Within TPSS, ordered GaP0.2As0.8 (R3m) ((0001)-plane biaxial strain: +0.5%) is found to have a hole effective mass (harmonic mean over directions) of 0.113 mₑ.
ordered Hg0.5Cd0.5Te (R3m) was studied in PBE+D3(BJ) (remark: doubtful), where its volume equals 35.6 A^3/atom.
I1 Sb1 Zn2 (P-6m2) (at the lattice parameters of Zn2AsI) was studied in PBE, where its N(E_F) equals 0.308 states/eV per atom and its mean Fermi speed equals 7.882 10⁵ m/s.
Ni3Au3Sn2 (Pm) was studied in LAK, where its D(E) averaged from about 0.2 eV below to about 0.2 eV above E_F equals 0.499 states/eV per atom.
strontium aluminum silicide (SrAl2Si2) (P-3m1) was studied in AM05, where its D(E) averaged from about 0.2 eV below to about 0.2 eV above E_F equals 0.146 states/eV per atom.
Within HSE06@PBE, Ag1 Br1 I1 K1 (R3m) (under 0.5 GPa pressure) is found to have a calculated E_g of 3.26 eV.
Within WC, LuWAs3 (R-3c) (at 4 GPa) is found to have a D(E) averaged from about 0.2 eV below to about 0.2 eV above E_F of 0.642 states/eV per atom.
Cl3 In4 P3 (P-1) was studied in PBE+D3(BJ), where its D(E) averaged from about 0.2 eV below to about 0.2 eV above E_F equals 0.355 states/eV per atom.
As measured, SrAu5 (P6/mmm) has a volume of 21.10 Å³/atom (diffraction). Within PBE, SrAu5 intermetallic (P6/mmm) is found to have a volume of 21.9 A^3/atom.
Within AM05, D019 Ti3Ga (+1.5% uniaxial strain parallel to [11-20]) is found to have a calculated E_g of 0.00 eV.
Within r2SCAN, ordered Hf0.75Ti0.25S2 (P2/m) is found to have a calculated minimum direct band gap of 0.580 eV.
Within CHGNet 0.3.0 (machine-learned potential), Fe2AlO4 spinel (Fd-3m) ((111)-plane biaxial strain: +1.5%) (remark: doubtful: the cells may differ in a second way, such as a distortion that only some of them made, so their differences needn't come from the stated change) is found to have a volume of 10.6 A^3/atom.